Simulation summary

r2SCAN run on layered perovskite Sr2Nb2O7 (Cmc2_1, No. 36), window: 120 160 finished: Raman shift of the strongest line from 120 to 160 cm⁻¹ = 129 cm^-1, Raman efficiency of the most intense line between 120 and 160 cm⁻¹ = 57.4 10⁻⁹ per cm and steradian, differential Raman cross-section per unit volume summed over all non-LO lines between 120 and 160 cm⁻¹ = 164.7 10⁻⁹ per cm and steradian, integrated intensity of the strongest Raman peak between 120 and 160 cm⁻¹ relative to the whole spectrum = 2 %, highest zone-centre vibrational wavenumber excluding the longitudinal-optical (LO) shift = 859 cm^-1 [experimental value: highest zone-centre phonon 864.9 cm⁻¹ (300 K, Raman scattering)]